First-principles data

When Zn3Sb2 in Pn-3m is calculated with AM05 (remark: doubtful), the density of states within about 0.2 eV of the Fermi level is 0.298 states/eV per atom. When InAuS3 in C2/c, #15 (+2.4% biaxial strain in (100), no Poisson relaxation) is calculated with r²SCAN, the calculated band gap is 0.69 eV. When HfCrN2 in P-6m2, #187 (using the HfMoN2 cell parameters) is calculated with r²SCAN (remark: doubtful), the density of states within about 0.2 eV of the Fermi level is 0.352 states/eV per atom and the mean Fermi velocity is 1.571 10⁵ m/s. We ran LDA on CSi11 in C2 (remark: doubtful: the gap is so narrow that the bands may be inverted) and found that its mean electron mass is 0.30 electron masses. When delta1-molybdenum mononitride (+1.5% isotropic strain within the (0001) plane) is calculated with WC, the calculated band gap is 0.00 eV. In the lab, unstrained MoN (hexagonal, ordered, P63mc) shows a band gap of 0 eV (a metal, no gap). When ordered Ga0.5Al0.5Sb in P3m1, #156 (-1.5% isotropic strain within the (11-20) plane) is calculated with PBE, the strain normal to the (11-20) plane is 0.971 %. When GaBP2 in P-4m2, #115 is calculated with r2SCAN+D4, the volume is 15.5 Å³ per atom. We ran PW91 on MgCdZn4O6 in R3, #146 and found that its hole mass (harmonic mean over directions) is 0.547 m_e. We ran PBEsol on MnPtTe2 in Imm2 and found that its lattice constant a is 4.110 Å, its lattice constant b is 10.96 Å, its lattice constant c is 7.502 Å, its density is 9.927 g/cm³, its mean distance to the nearest neighbour is 2.736 Å and its shortest distance from Mn to its first shell of neighbours is 2.694 Å. We ran HSE06@PBE on AlIn5N6 in P31m, #157 and found that its calculated smallest direct gap is 1.046 eV. When Er2CuAl3 in R-3m (+1.6% uniaxial strain along [0001]) is calculated with LDA, the volume is 18.1 Å³ per atom. When YAlN2 in C2/m is calculated with PBEsol, the lowest optical phonon at the zone centre (negative if imaginary) is -107.9 cm⁻¹. We ran LDA on gadolinium monobismuthide in Fm-3m, #225 (+1.6% isotropic strain within the (111) plane) and found that its net moment is 3.52 μB per atom. We ran PBE on 14H-SiC in P3m1 (+1.5% biaxial strain in the (10-10) plane) and found that its lattice constant c is 35.96 Å, its density is 3.093 g/cm³, its mean distance to the nearest neighbour is 1.900 Å, its shortest distance from C to its first shell of neighbours is 1.899 Å, its longest distance from C to its first shell of neighbours is 1.928 Å and its strain normal to the (10-10) plane is -0.459 %. In the lab, unstrained SiC (P3m1) shows a = 3.08, c = 35.277 Å (diffraction). In the lab, unstrained SiC (phase not stated) shows a density of 3160 kg/m³ (293 K, high purity). We ran PBE on cobalt monotelluride in P6_3/mmc, #194 (+0.75% isotropic strain within the (0001) plane) (remark: without LO-TO splitting) and found that its top optical phonon is 222 cm⁻¹. We ran PBEsol on Cd2Hg2ZnTe5 in Imm2, #44 and found that its density is 6.658 g/cm³, its mean distance to the nearest neighbour is 2.767 Å, its lattice constant a is 4.544 Å, its lattice constant b is 4.549 Å, its lattice constant c is 32.08 Å and its mean distance from the Te site to its 4 nearest neighbours is 2.783 Å. We ran PBEsol on Fe2InP in P2_1, #4 (-1.6% isotropic strain within the (100) plane) and found that its net moment is 0.54 μB per atom. We ran SevenNet-l3i5 (machine-learned potential) on La2LuScO6 in P-6m2, #187 and found that its lowest optical phonon at the zone centre (negative if imaginary) is 67.63 cm⁻¹. When InAg3Li4S4 in P-43m is calculated with PBEsol, the mean electron mass is 0.66 electron masses. We ran r²SCAN on ordered Zr0.25Ti0.75O2 in P2/m, #10 (remark: without LO-TO splitting) and found that its top optical phonon is 805 cm⁻¹. We ran PBE on B2 YRh and found that its volume is 20.3 Å³ per atom. Measurements on it find a volume of 19.77 Å³/atom (diffraction). We ran SevenNet-l3i5 (machine-learned potential) on IrNi2Si6 in I4/mmm, #139 and found that its lowest optical phonon at the zone centre (negative if imaginary) is 82.59 cm⁻¹. When GeSi2C2Sn in P3m1, #156 (+2.25% isotropic strain within the (0001) plane) is calculated with PBEsol, the volume is 16.1 Å³ per atom. When Sr3VMnO8 in R3m, #160 is calculated with SCAN, the largest spin moment on one atom is 1.640 μB. We ran PBEsol on BaPbRu2O6 in I-42m, #121 and found that its net moment is 0.33 μB per atom. We ran LDA on rhombohedral tetraboron carbide and found that its volume is 7.1 Å³ per atom. When BiCuSeO in P4/nmm, #129 (-1% isotropic strain within the (110) plane) is calculated with PBEsol, the lattice constant a is 3.897 Å, the lattice constant c is 8.799 Å, the density is 9.138 g/cm³, the mean distance to the nearest neighbour is 2.399 Å, the shortest distance from Se to its first shell of neighbours is 2.478 Å and the longest distance from Se to its first shell of neighbours is 2.478 Å. When unstrained BiCuSeO (P4/nmm) is measured, the density is 8.9 g/cm³ (298 K, theoretical density from unit cell). When unstrained BiCuSeO (tetragonal ZrCuSiAs type, P4/nmm) is measured, a = 3.919, c = 8.907 Å (300 K, powder XRD). We ran Stillinger-Weber (force field) on hexagonal zinc monoselenide (-3% isotropic strain within the (0001) plane) and found that its energy relative to the unstrained cell is 15.36 meV/atom and its mean in-plane stress, positive in tension is -3.974 GPa. We ran r2SCAN+D3(BJ) on W3MoS6Te2 in Pm, #6 and found that its energy of formation is -0.75 eV per atom. When aluminium orthophosphate in I-4, #82 is calculated with HSE06@PBE, the calculated band gap is 7.66 eV. As measured, AlPO4 (phase not stated) has an optical gap of 8.1 eV. When HfNbN2 in P-6m2, #187 (pressurized to 15 GPa) is calculated with LDA, the density of states within about 0.2 eV of the Fermi level is 0.316 states/eV per atom and the mean Fermi velocity is 4.948 10⁵ m/s. When Pb6Sn2Se3Te5 in Amm2, #38 (-0.5% isotropic strain within the (001) plane) is calculated with PET-OMat-S (machine-learned potential), the volume is 32.6 Å³ per atom.